Simulation summary

CaNiC (space group P42/mmc) / DFT-HSE06 / D(E) averaged from about 0.2 eV below to about 0.2 eV above E_F: 0.311 states/eV per atom / Voigt–Reuss–Hill shear modulus: 48.93 GPa / Hill Young's modulus E_H: 126.3 GPa / stiffness matrix element C11: 305.2 GPa / stiffness matrix element C12: 23.41 GPa / stiffness matrix element C13: 44.22 GPa
hexagonal-diamond Ge (space group P63/mmc), +2.4% biaxial strain in the (11-20) plane, other dimensions held / optB88-vdW (remark: without LO-TO splitting) / highest Γ-point phonon frequency: 259 1/cm [expt.: unstrained Ge (4-layer polytype, P63/mmc): highest zone-centre phonon = 299 cm⁻¹ (powder, Raman)]
Zr3Ti3Ga2P (space group P-62m) / DFT-PBEsol / mean atomic volume: 17.3 Å^3/atom
V5Ru (space group Cmmm) / DFT-PBEsol (remark: without LO-TO splitting) / highest Γ-point phonon frequency: 308 1/cm
Ir2In3 (space group P-3m1) / MACE-MPA-0 (machine-learned potential) / frequency of the lowest Γ-point optical mode (negative values denote imaginary frequencies): 82.75 1/cm
CsCl-type MnPd, (001) plane strained biaxially by +2.4% / DFT-PBEsol (remark: not the ground state; without LO-TO splitting) / highest Γ-point phonon frequency: 210 1/cm
Mo2IrNi (space group P4/mmm) / DFT-r2SCAN / elastic-constant Debye temperature T_D: 447.4 K
SrMg3Si2 (space group Pn-3m) / DFT-r2SCAN (remark: doubtful: the gap is so narrow that the bands may be inverted) / hole effective mass (harmonic mean over directions): 0.731 m_e